Formula, Space group, Case, Functional, Remark, Result, experiment
Mg3Cd3STe5, "P3m1, #156", "neutral native cadmium interstitial, supercell size: 48 atoms", DFT-HSE06, -, calculated widest band gap in the vicinity of the Fermi level 0.896 eV; calculated HOMO-LUMO energy gap ΔE_HL 0.896 eV, -
ScGaN2, "P3m1, #156", "gallium-site silicon, substituted fraction x = 1/9", DFT-HSE06, "doubtful: the moment doesn't fit the electron count, so bands are partly filled on this k-mesh", calculated widest band gap in the vicinity of the Fermi level 2.946 eV; calculated HOMO-LUMO energy gap ΔE_HL 0.000 eV; net μ_spin per cell 0.734 Bohr magnetons; largest atomic spin magnetic moment 0.049 Bohr magnetons, -
Ge4SSe3, P21/m, -, r²SCAN+rVV10, -, calculated widest band gap in the vicinity of the Fermi level 1.089 eV; calculated HOMO-LUMO energy gap ΔE_HL 1.089 eV, "GeS0.25Se0.75 (alloy, Pnma): band gap = 1.27 eV (nanostructure, diffuse reflectance)"
Al6PAs5, "Cm, #8", -, DFT-PBEsol, -, calculated widest band gap in the vicinity of the Fermi level 1.325 eV; calculated HOMO-LUMO energy gap ΔE_HL 1.325 eV, -
CuBC4N4, P-43m, -, PBE0, -, calculated widest band gap in the vicinity of the Fermi level 5.617 eV; calculated HOMO-LUMO energy gap ΔE_HL 5.617 eV, -
Rb2PdH4, "I4/mmm, #139", "rubidium-site barium, substituted fraction x = 1/8", DFT-PBEsol, -, calculated widest band gap in the vicinity of the Fermi level 2.350 eV; calculated HOMO-LUMO energy gap ΔE_HL 0.000 eV, -
ScInN2, "P4mm, #99", "neutral indium-site vacancy (site 2 of 3), supercell size: 48 atoms", r²SCAN+rVV10, "doubtful: a missing or small moment may come from starting with too little spin, or none", calculated widest band gap in the vicinity of the Fermi level 0.679 eV, -
Na2BeGeSe4, I-4, "Bi substituting for Ge, 1 in 4", DD-r²SCANH, -, calculated widest band gap in the vicinity of the Fermi level 1.285 eV; calculated HOMO-LUMO energy gap ΔE_HL 1.172 eV; net μ_spin per cell 1 Bohr magnetons; largest atomic spin magnetic moment 0.128 Bohr magnetons, -
chalcopyrite CuGaS2, -, -, HISS, -, calculated widest band gap in the vicinity of the Fermi level 2.878 eV; calculated HOMO-LUMO energy gap ΔE_HL 2.878 eV, "band gap = 2.4 eV (chalcopyrite, direct)"
AlAs, -, "aluminum-site iron, substituted fraction x = 1/27", DD-RSH-CAM, "doubtful: the step to a band edge, which was taken from another method's bands, may not hold here", calculated widest band gap in the vicinity of the Fermi level 2.292 eV; calculated HOMO-LUMO energy gap ΔE_HL 2.292 eV, "undoped AlAs (zincblende, F-43m): band gap = 2.15 eV (298 K)"
Y3ScO6, "R-3, #148", "scandium-site vanadium (site 1 of 2), substituted fraction x = 1/4", DFT-HSE06, -, calculated widest band gap in the vicinity of the Fermi level 3.370 eV; calculated HOMO-LUMO energy gap ΔE_HL 3.370 eV; net μ_spin per cell 2 Bohr magnetons; largest atomic spin magnetic moment 1.647 Bohr magnetons, -
RaSr3S4, "Cmmm, #65", -, SCAN+rVV10, -, calculated widest band gap in the vicinity of the Fermi level 2.727 eV; calculated HOMO-LUMO energy gap ΔE_HL 2.727 eV, -
Te4O9, "R-3, #148", "tellurium-site bismuth (6-fold site), substituted fraction x = 1/8", HSE06+D3(BJ), -, calculated widest band gap in the vicinity of the Fermi level 2.180 eV; calculated HOMO-LUMO energy gap ΔE_HL 0.000 eV, -
IrPTe, "P2_13, #198", -, DFT-HSE06, -, calculated widest band gap in the vicinity of the Fermi level 1.567 eV; calculated HOMO-LUMO energy gap ΔE_HL 1.567 eV, -
InGaAl2N4, Amm2, "O substituting for N (next to 2 Al and 2 Ga), 1 in 32", DFT-r2SCAN, -, calculated widest band gap in the vicinity of the Fermi level 1.931 eV; calculated HOMO-LUMO energy gap ΔE_HL 0.000 eV, -
Y2Sc3InN6, "C2, #5", "neutral antisite yttrium on the scandium sublattice (site 1 of 3), supercell size: 36 atoms", mBEEF, -, calculated widest band gap in the vicinity of the Fermi level 1.288 eV; calculated HOMO-LUMO energy gap ΔE_HL 1.288 eV, -
moissanite-6H (SiC), -, "silicon-site cadmium (site 3 of 3), substituted fraction x = 1/24", DFT (LDA), "doubtful: the moment doesn't fit the electron count, so bands are partly filled on this k-mesh", calculated widest band gap in the vicinity of the Fermi level 1.019 eV; calculated HOMO-LUMO energy gap ΔE_HL 0.000 eV, "undoped SiC (6H, P63mc): band gap = 2.9 eV (300 K, indirect)"
Na2PSe3, Cmce, "N substituting for P, 1 in 4", DFT-r2SCAN, -, calculated widest band gap in the vicinity of the Fermi level 1.247 eV; calculated HOMO-LUMO energy gap ΔE_HL 1.247 eV, -
Ta2VO6, P42/mnm, -, DFT-HSE06, not the ground state, calculated widest band gap in the vicinity of the Fermi level 2.296 eV; calculated HOMO-LUMO energy gap ΔE_HL 1.484 eV; largest atomic spin magnetic moment 2.342 Bohr magnetons, -
Ba3SiO5, "I4/mcm, #140", "barium-site bismuth (10-fold site), substituted fraction x = 1/12", GW (G0W0@HSE06), -, calculated widest band gap in the vicinity of the Fermi level 2.800 eV; calculated HOMO-LUMO energy gap ΔE_HL 2.800 eV, -
TiS3, "P2_1/m, #11", -, rev-vdW-DF2, -, calculated widest band gap in the vicinity of the Fermi level 0.257 eV; calculated HOMO-LUMO energy gap ΔE_HL 0.257 eV, "band gap = 0.9 eV (77 K, photocurrent spectroscopy)"
Mg2TaN3, "C2/m, #12", "tantalum-site tin, substituted fraction x = 1/6", DFT-PBEsol, -, calculated widest band gap in the vicinity of the Fermi level 1.448 eV; calculated HOMO-LUMO energy gap ΔE_HL 0.000 eV, -
Sc2CrH6, "Fm-3m, #225", "chromium-site molybdenum, substituted fraction x = 1/4", DFT (LDA), -, calculated widest band gap in the vicinity of the Fermi level 0.510 eV; calculated HOMO-LUMO energy gap ΔE_HL 0.510 eV, -
MgMn2SnO6, R3, "Cl substituting for O (site 1 of 2), 1 in 24", HISS, -, calculated widest band gap in the vicinity of the Fermi level 2.109 eV; calculated HOMO-LUMO energy gap ΔE_HL 2.109 eV; net μ_spin per cell 33 Bohr magnetons; largest atomic spin magnetic moment 4.361 Bohr magnetons, -